Simulation summary

At the OFR2 level, VMn2Ge (space group P4/mmm) (+2.4% biaxial strain in the (100) plane, other dimensions held) (remark: doubtful) shows a density of states N(E) averaged over approximately E_F ± 0.2 eV of 0.549 states/eV per atom, a Fermi-surface average of v_F of 2.514 10⁵ m/s, a spin polarization near E_F of -87.69 %, a largest on-site spin moment of 0.958 μB, a strain-induced change in total energy of 19.22 meV/atom and an average in-plane normal stress (+ tensile, − compressive) of 11.27 GPa. At the AM05 level, UPt2Si2 (space group P4/nmm) shows a net magnetization of 0.4 Bohr magnetons per atom. Experimentally, unstrained CaF2 (fluorite, Fm-3m) has a smallest direct gap of 11.7 eV (single crystal, Γ15-Γ1 interband transition, above exciton peak, reflection spectra). According to GGA-PBEsol, calcium fluoride (CaF2) (space group Fm-3m) (+1% uniaxial strain along [111]) has a calculated direct band gap of 7.477 eV. At the evGW0@r²SCAN level, Si7Ge2Sn5 (space group R3m) (at 4 GPa) shows a calculated direct band gap of 0.627 eV. Measurements on MnGe (B20, P213) find an ordered moment of 1.81 μB (for Mn, neutron powder diffraction). At the AM05 level, manganese monogermanide (MnGe) (space group P213) (spins tetrahedral) shows a density of states N(E) averaged over approximately E_F ± 0.2 eV of 1.006 states/eV per atom and a largest on-site spin moment of 1.018 μB. According to r2SCAN meta-GGA, Ni2PdSn2 (space group P3m1) (+1.5% biaxial strain in the (0001) plane) has an atomic volume of 17 Å³/atom. At the r2SCAN meta-GGA level, Pt6AgAu (space group P4/mmm) shows an atomic volume of 16 Å³/atom. At the PET-OMat-S (machine-learned potential) level, B2 AgSc (space group Pm-3m) (-0.5% biaxial strain in the (001) plane) shows a strain-induced change in total energy of 0.155 meV/atom and an average in-plane normal stress (+ tensile, − compressive) of -0.237 GPa. At the GGA-PBEsol level, Pt2Ni (space group Immm) (spins ferromagnetic) shows a density of states N(E) averaged over approximately E_F ± 0.4 eV of 1.544 states/eV per atom, a spin polarization near E_F of -24.26 % and a largest on-site spin moment of 0.665 μB. At the GGA-PBEsol level, ScTiFe2 (space group P4/mmm) shows an atomic volume of 13 Å³/atom. According to HSE06 hybrid DFT, In3SiCP2N (space group Pm) has a calculated bandgap of 0.6 eV. According to rVV10, C6H2Cl4 (space group P21/c) has a harmonic mean of the directional hole effective masses of 2.475 m₀.